Formula; Space group; Functional; Remark; Net magnetic moment [μB/atom]; lab value
orthorhombic K2LiAgP2O7; #20; r2SCAN meta-GGA; -; 0.00; -
sulvanite Cu3NbS4; -; r2SCAN+rVV10; -; 0.00; -
orthorhombic RuSeS; #31; r2SCAN meta-GGA; -; 0.00; -
monoclinic K2WO4; #12; r2SCAN meta-GGA; -; 0.00; -
CaF2-type CoSi2; -; OFR2; -; 0.00; -
rhombohedral MgGeS2; #166; r2SCAN+rVV10; -; 0.00; -
triclinic Ag3V2O8; #2; r2SCAN+U; the magnetic order is undecided; 0.08; -
tetragonal EuCdZn6Ni8(CN)32; #82; r2SCAN meta-GGA; the magnetic order is undecided; 0.09; -
MnCr2O4; Fd-3m; r2SCAN meta-GGA; -; 0.29; saturation moment per atom 0.171 μB (spinel, 4 K)
RbCuZrSeS2; Cmcm; HSE06 hybrid DFT; -; 0.00; -
rhombohedral SrY2Te4; #166; r2SCAN+rVV10; -; 0.00; -
rhombohedral Ni2SnI6; #160; r2SCAN+rVV10; -; 0.00; -
(H2S)2(As4S4); P-1; r2SCAN+rVV10; -; 0.00; -
InAlP2; Pmn21; r2SCAN meta-GGA; -; 0.00; -
PbIF; P4/nmm; r2SCAN+rVV10; -; 0.00; -
monoclinic Li4Sr2CaGe2N6; #8; r2SCAN meta-GGA; -; 0.00; -
rhombohedral NdZnPO; #166; r2SCAN meta-GGA; 4f moments left out; 0.00; saturation moment per atom 0.42 μB (trigonal rhombohedral bilayer triangular lattice, single crystal, in a saturating field, magnetization)
tetragonal AlGeTaO6; #102; r2SCAN meta-GGA; -; 0.00; -
Sr5La3Ru4Ta4O24; P1; r2SCAN meta-GGA; the magnetic order is undecided; 0.03; -
orthorhombic PdF4; #43; r2SCAN+rVV10; -; 0.00; -
orthorhombic SrBi2Se4; #74; r2SCAN+rVV10; -; 0.00; -
rhombohedral KPrSe2; #166; r2SCAN+rVV10; 4f moments left out; 0.00; -
tetragonal Ni2MnGa; #139; r2SCAN meta-GGA; -; 1.18; Ni2MnGa (Fm-3m): saturation moment per atom 1 μB (bulk samples)
cubic La4Pd6O19; #197; r2SCAN meta-GGA; -; 0.07; -